Crystal, Symmetry, Theory, Remark, Result, measured
Ni14RhGa, No. 38, r2SCAN meta-GGA, -, field gradient Vzz (Rh) 2.17 ×10²¹ V/m²; field gradient's asymmetry (Rh) 0.57; field gradient Vzz (Ga) -3.60 ×10²¹ V/m²; field gradient's asymmetry (Ga) 0.16; quadrupole coupling size (Ga) 14.9 MHz; highest NQR line (Ga) 7.48 MHz, -
Nb3W4Mo4, No. 12, r2SCAN meta-GGA, -, nearest neighbours (W–Mo) 2.72 Å; nearest neighbours (Nb–Mo) 2.76 Å; nearest neighbours (Nb–Nb) 2.77 Å, -
CsNaCeO3, No. 11, r2SCAN shifted to the HSE06 gap, -, refractive index at 589 nm (at 32° from c) 1.77; refractive index at 589 nm (at 51° from a) 1.89; refractive index at 589 nm (along b) 1.91, -
LiAgSO4, I-4, r2SCAN meta-GGA, -, bulk over shear modulus 4.38; longitudinal sound speed 4.23 km/s; transverse sound speed 1.77 km/s; mean sound speed 2.00 km/s; Debye temperature 248 K; minimum lattice thermal conductivity 0.75 W/(m K), -
La2Rh2Zn, No. 15, r2SCAN meta-GGA, -, interband ε2 (3 eV) 17; interband ε2 (5 eV) 7.6, -
Hf2NiSn, P21/m, r2SCAN meta-GGA, -, colour CIELAB (L*) 70; colour CIELAB (a*) 5; colour CIELAB (b*) 1; colour CIELAB (C*) 5, -
ScCoIrSi2, No. 119, r2SCAN meta-GGA, -, interband ε2 (3 eV) 12; interband ε2 (5 eV) 8.0, -
La5Cu3, No. 123, r2SCAN meta-GGA, -, net moment 0.00 μB per atom, -
C10H12CuN4O4, No. 14, r2SCAN+rVV10, -, "electrons per atom (filled shells, N 2p) 3.4; band centre from the valence band top (filled shells, N 2p) -5.96 eV; electrons per atom (filled shells, H 1s) 0.6; band centre from the valence band top (filled shells, H 1s) -6.62 eV", -
CaFe(SO4)2, C2/m, HSE06 hybrid DFT, -, sizes of the largest moments within atomic spheres (Fe) 3.51 μB, -
LaYMg2, No. 123, r2SCAN meta-GGA, -, wavelength (dip in reflectance) 480 nm; reflectance (dip in reflectance) 50 %, -
gamma-CuI, F-43m, HSE06 hybrid DFT, -, calculated least direct gap 2.72 eV; calculated band gap with spin-orbit coupling 2.49 eV; calculated least direct gap with spin-orbit coupling 2.49 eV, "band gap 3.1 eV (zincblende), band gap 3.12 eV"
MnNi2Zn, No. 225, r2SCAN + SOC, -, "orbital moments (spins along a, Mn) 0.010 μB; orbital moments (spins along a, Ni) 0.036 μB", -
Li3TbSc2Se6, No. 12, r2SCAN meta-GGA, -, energy of formation -1.87 eV per atom, -
Y2Au4GaAl3, No. 115, r2SCAN meta-GGA, -, volume 19.5 Å³ per atom, -
GaHfF5, C2/c, r2SCAN meta-GGA, -, mean electron mass 2.80 electron masses, -
La4Ru2Au, No. 9, r2SCAN meta-GGA, -, volume 27.2 Å³ per atom, -
Li2VO(P2O7), No. 14, r2SCAN+U, -, calculated least direct gap 2.58 eV, -
Cd4Te2SeS, I-42m, r2SCAN+rVV10, -, bulk over shear modulus 3.54; longitudinal sound speed 3.50 km/s; transverse sound speed 1.59 km/s; mean sound speed 1.79 km/s; Debye temperature 170 K; minimum lattice thermal conductivity 0.38 W/(m K), -
Pt2InSb, No. 57, HSE06 hybrid DFT, -, calculated band gap 0.00 eV, -
CaCrAs2O7, P21/c, r2SCAN+U, -, net moment 0.00 μB per atom, -
Zn5TeSe4, No. 160, r2SCAN meta-GGA, -, hole mass (in the ab plane) 0.44 m_e, -
CeZnGeH, No. 156, r2SCAN meta-GGA, -, energy of formation -0.71 eV per atom, -
BaCaPd2In2, No. 164, r2SCAN meta-GGA, -, "electrons per atom (filled shells, Ba 5p) 6.0; band centre from the Fermi level (filled shells, Ba 5p) -14.02 eV; electrons per atom (filled shells, Pd 4d) 9.5; band centre from the Fermi level (filled shells, Pd 4d) -2.84 eV; electrons per atom (filled shells, In 5s) 1.5; band centre from the Fermi level (filled shells, In 5s) -5.46 eV", -
La8Au2Ga, No. 12, r2SCAN meta-GGA, -, elastic constant (C11) 64.6 GPa; elastic constant (C12) 17.7 GPa; elastic constant (C13) 25.8 GPa; elastic constant (C22) 57.9 GPa; elastic constant (C23) 31.5 GPa; elastic constant (C33) 51.7 GPa, -
SnCl4·3H2O, No. 14, r2SCAN+rVV10 shifted to the HSE06 gap, -, onset of direct absorption at 1 per μm 4.90 eV; calculated onset above band gap 0.04 eV; onset of direct absorption at 10 per μm 5.19 eV; direct absorption at 589 nm 0.00 per μm; efficiency of an ideal solar cell 0.5 μm thick by direct absorption 0.0 %, -
La15Mg4In, P4/mmm, r2SCAN meta-GGA, -, states at the Fermi level per eV per atom of its element (La 5d) 1.32; states at the Fermi level per eV per atom of its element (La 4f) 0.11; states at the Fermi level per eV per atom of its element (In 5s) 0.034; states at the Fermi level per eV per atom of its element (In 5p) 0.55, -
Y2IrIn8, No. 123, r2SCAN meta-GGA, -, interband ε2 (0.5 eV) 46; interband ε2 (0.75 eV) 37; interband ε2 (1 eV) 37; interband ε2 (1.25 eV) 38; interband ε2 (1.5 eV) 33; interband ε2 (2 eV) 26, -
NaAg3F6, No. 38, r2SCAN meta-GGA, -, electron mass (along a) 4.1 m_e; electron mass (along c) 8.3 m_e; electron mass (along b) 23 m_e, -
Pm2O3, Ia-3, r2SCAN meta-GGA, 4f levels left out, calculated least direct gap 4.26 eV, -
Sc3Ni4Si4, No. 71, r2SCAN meta-GGA, -, nearest neighbours (Ni–Si) 2.35 Å; nearest neighbours (Sc–Si) 2.72 Å, -
C10H21NO3, No. 4, r2SCAN+rVV10 shifted to the HSE06 gap, -, refractive index at long wavelengths 1.59; electronic permittivity 2.51; refractive index at 589 nm 1.60; birefringence at long wavelengths 0.015; birefringence at 589 nm 0.015; Abbe number 74, -